Formula; Space group; System; Method; Remark; ω_max(Γ) [cm-1]; lab value
BiNa₆P; #187; +2.25% biaxial strain in the (0001) plane; DFT (PBEsol); without LO-TO splitting; 217; -
Ba₂O₄Pb; #55; -; DFT (PBEsol); without LO-TO splitting; 494; -
GePbSSe; #123; -; SevenNet-l3i5 (machine-learned potential); without LO-TO splitting; 157; -
Ga2PAs; P3m1; -; PET-OMAD-S+D3(BJ) (machine-learned potential); without LO-TO splitting; 353; -
CaMgP₄Zr₂; #123; -; DFT (PBE); without LO-TO splitting; 386; -
Se₂W; #194; on the lattice of WS2; optB88-vdW; without LO-TO splitting; 319; unstrained Se2W (P63/mmc): highest zone-centre phonon 310 cm⁻¹ (resonant Raman scattering)
Al₁₂CuIr₃; #25; -; PET-OMat-S (machine-learned potential); without LO-TO splitting; 433; -
cubic AsIn; #216; -3% biaxial strain in the (001) plane; DFT (PBEsol); "doubtful: the smearing may have much effect on the result; without LO-TO splitting"; 219; unstrained AsIn (zinc blende, F-43m): highest zone-centre phonon 217.3 cm⁻¹ (300 K, Raman)
CdS₃SeZn₃; #160; -1.5% uniaxial strain along [0001]; DFT (PBEsol); without LO-TO splitting; 308; -
Li₂NbO₆Ta; #148; -; DFT (PBE); without LO-TO splitting; 868; -
cubic perovskite I₃KSn; #221; -; r2SCAN meta-GGA; "doubtful: the k-mesh, or the interpolation on it, may be too coarse; without LO-TO splitting"; 33; -
ClH₂LiO; #63; +0.75% biaxial strain in the (100) plane; DFT (PBE); without LO-TO splitting; 3386; -
alpha-AlLiO₂; -; +0.8% uniaxial strain along [1-100]; rigid-ion Morse (force field); without LO-TO splitting; 845; -
NaMgAs; P4/nmm; -; PBE+D3(BJ); without LO-TO splitting; 330; -
Cd₂SSe; #115; -; vdW-DF2; without LO-TO splitting; 238; -
LaSb₂Zn; #129; -; MACE-MPA-0 (machine-learned potential); "doubtful: it relaxed to a cell whose proportions differ from the given one's by over 8%; without LO-TO splitting"; 162; -
AsK₂Li; #194; -; DFT (PBEsol); without LO-TO splitting; 279; -
MgZrO3; P4mm; -; DFT-LDA; without LO-TO splitting; 656; -
tetragonal O₃SrTi; -; -2% biaxial strain in the (001) plane; DFT-LDA; without LO-TO splitting; 877; unstrained O3SrTi (cubic perovskite, Pm-3m): highest zone-centre phonon 546 cm⁻¹ (earlier experimental reports)
AgCuGa; #107; -; PET-OMAD-S (machine-learned potential); without LO-TO splitting; 172; -
Si₃Sn; #115; -1.5% biaxial strain in the (001) plane; PET-OMat-S (machine-learned potential); without LO-TO splitting; 456; -
As₂GaK₂Na; #72; -2% biaxial strain in the (001) plane; DFT (PBEsol); without LO-TO splitting; 228; -
Ge₅Si₃; #215; -; GFN1-xTB (tight binding); without LO-TO splitting; 327; -
spinel CdS₄Y₂; -; at 1 GPa; DFT (PBEsol); without LO-TO splitting; 340; -
Ag₂La; #191; -; DFT (PBEsol); without LO-TO splitting; 152; -
O₄TiZr; #12; +0.75% biaxial strain in the (010) plane; DFT (PBEsol); without LO-TO splitting; 826; unstrained O4TiZr (alloy, Pbcn): highest zone-centre phonon 799 cm⁻¹ (Raman spectroscopy)
MoS₂; -; free-standing 2D crystal, -2% uniaxial strain along a shortest lattice vector; GFN1-xTB (tight binding); without LO-TO splitting; 414; -
TiVSi4; F222; -; PET-OMat-S (machine-learned potential); without LO-TO splitting; 455; -
CO₈Si₂Sn; #65; -; DFT (PBE); without LO-TO splitting; 926; -
baddeleyite-type HfO₂; -; -; DFT-LDA; without LO-TO splitting; 783; highest zone-centre phonon 773 cm⁻¹ (Raman scattering)
Ni3Sn3Bi; Cm; -; SevenNet-0 (machine-learned potential); without LO-TO splitting; 191; -
BaB6; Pm-3m; -1.5% biaxial strain in the (111) plane; DFT (PBEsol); without LO-TO splitting; 1159; -